At the PET-MAD-S 1.6 (machine-learned potential) level, trigonal C$_{3}$HfMoTa [P$\bar{3}$m1, no. 164] (uniaxial strain ε = -2.25% along [11$\bar{2}$0]) shows a volume of 11.2 Å³ per atom.

At the PBEsol level, rhombohedral Al$_{2}$LuO$_{6}$Y [R32, no. 155] shows a conduction-band effective mass of 1.29 m₀.

According to PBE, tetragonal AsMo [I4$_{1}$md, no. 109] (ε$_{biax}$ = +0.5% in the (001) plane) has an electronic DOS in a window of about ±0.2 eV centered on the Fermi energy of 0.697 states/eV per atom and an avg. Fermi velocity v$_{F}$ of 3.472 10⁵ m/s.

According to LDA+U, tetragonal OZn [P4/mmm, no. 123] (ε$_{biax}$ = -2% in the (001) plane) has a volume of 12.9 Å³ per atom. Experimentally, unstrained OZn (P63mc) has a volume of 11.90 Å³/atom (293 K, diffraction).